DFT results

hafnium vanadium oxide (HfVO4) [I-4m2] / GGA-PBEsol / atomic volume 12.2 A^3/atom
MgSnN2 [I-42d] / GGA-PBEsol / electron effective mass 0.13 mₑ
β-Ti3Au [Pm-3n] / rVV10 / atomic volume 16.9 A^3/atom; vs measured: volume 16.54 Å³/atom (diffraction)
Al6P3AsSb2 [Pm] / SevenNet-0 (machine-learned potential) / Hill-averaged shear modulus GH 27.67 GPa / isotropic Young's modulus in the Voigt–Reuss–Hill (VRH) scheme 73.22 GPa / polycrystalline Poisson's ratio ν (Hill average) 0.323 / Vickers hardness HV from an empirical formula 4.178 GPa / polycrystalline longitudinal sound velocity 5.631 km/s / transverse acoustic velocity vT in polycrystalline form 2.879 km/s
ordered Sn0.5Si0.5O2 [Cmmm], -3% biaxial strain parallel to (001), zero out-of-plane strain / GW (G0W0 from PBE) / theoretical smallest valence-to-conduction band gap at the same k-point 5.138 eV
PSeS [C2/m] / vdW-DF-C09 / electron effective mass 0.20 mₑ
ordered Si0.5Ge0.5 [Cm], -3% [100] uniaxial strain / GFN1-xTB (tight binding) / atomic volume 24.5 A^3/atom
indium gallium aluminum phosphide (InGaAlP3) [C2221] / PW91 / theoretical band gap 1.60 eV
Mo4HgPb [C2/m], at 6 GPa / GGA-PBE / theoretical band gap 0.00 eV
TiNi6Ge3Si3 [P-6m2] / GGA-PBE / DOS within ~0.4 eV of EF 0.599 states/eV per atom / spin polarisation near the Fermi level -2.03 % / max. atomic spin moment ms 0.382 μ_B
trigonal Te, sheared by +0.75% between the [1-100] and [11-20] axes / LDA / strain-induced change in total energy 0.125 meV/atom / stress in shear 0.166 GPa
LaPtBi [F-43m], on the lattice of LuPtBi / GGA-PBE / avg. NN distance rNN 2.893 angstrom / ⟨dNN⟩ (La site, 4-fold coordination) 2.893 angstrom
niobium phosphide (NbP) [I41md], +2.25% biaxial strain parallel to (001), zero out-of-plane strain / GGA-PBE / lowest Γ-point phonon frequency excluding acoustic modes (imaginary reported as negative) 158.5 cm-1
CuPt-ordered InP0.5As0.5 / GFN1-xTB (tight binding) / atomic volume 27.2 A^3/atom
Hf2GeO6 [Immm] / GGA-PBE (remark: doubtful) / directional harmonic mean hole mass ⟨1/mh*⟩⁻¹ 1.031 mₑ
hafnium zirconium tungsten carbide (Hf2ZrWC4) [C2/m], -1.5% (100) biaxial strain / SevenNet-l3i5 (machine-learned potential) / atomic volume 11.9 A^3/atom